According to BLYP, tetragonal Hf<sub>2</sub>GaBi<sub>3</sub> (P-4m2) has a near-Fermi-level density of states (DOS, window half-width ≈ 0.4 eV) of 0.463 states/eV per atom. At the r²SCAN level, substitutional Sb in cubic Cr (Im-3m) (1 of 32 replaced) shows a near-Fermi-level density of states (DOS, window half-width ≈ 0.4 eV) of 0.650 states/eV per atom. According to r²SCAN, the triclinic Mg<sub>2</sub>Pt<sub>3</sub>Pd<sub>8</sub>(010) surface (P-1) (11.8 Å thick film) has a surface formation energy of 1.72 J/m2. According to SCAN0, trigonal In<sub>2</sub>GaN<sub>3</sub> (P31m) has a calculated largest gap near E<sub>F</sub> of 2.035 eV and a calculated energy gap between occupied and unoccupied states of 2.035 eV. At the MVS level, MoCuAl4 (I4/mmm) shows a near-Fermi-level density of states (DOS, window half-width ≈ 0.4 eV) of 0.150 states/eV per atom. According to GGA-PBEsol, monoclinic La<sub>4</sub>PdPS<sub>2</sub> (P2/m) has a formation energy from the elements of -1.64 eV/atom. At the r²SCAN+D3(BJ)-ATM level, a two-dimensional (2D) nanosheet of monoclinic Mo<sub>3</sub>VSe<sub>7</sub>Te (Cm) (N = 2 layers) shows a near-Fermi-level density of states (DOS, window half-width ≈ 0.2 eV) of 0.447 states/eV per atom. According to TM, the (001) surface of YHfSb (P4/nmm) (8.1 Å film) (remark: doubtful) has a near-Fermi-level density of states (DOS, window half-width ≈ 0.2 eV) of 0.833 states/eV per atom. In experiments on undoped GaAs0.5Sb0.5 (alloy, F-43m), the band gap is 0.81 eV. According to r²SCAN, a Ge atom occupying an As lattice site in chalcopyrite GaAs<sub>0.5</sub>Sb<sub>0.5</sub> (1 of 8 replaced) has a calculated largest gap near E<sub>F</sub> of 0.527 eV and a calculated energy gap between occupied and unoccupied states of 0.000 eV. According to GGA-PBEsol, monoclinic BaCaWO<sub>3</sub>F<sub>4</sub> (Cc) has a formation energy from the elements of -3.20 eV/atom. At the HISS level, a two-dimensional (2D) nanosheet of ordered In<sub>0.25</sub>Ga<sub>0.75</sub>Se (remark: doubtful) shows a VBM depth below vacuum of 6.67 eV. When bulk PbSnO3 (Fd-3m) is measured, the band gap is 2.8 eV (powder, UV-vis diffuse reflectance). At the r²SCAN level, the (100) surface of PbSnO3 (C2/m) (6.3 Å film) shows a calculated min. direct gap of 3.227 eV.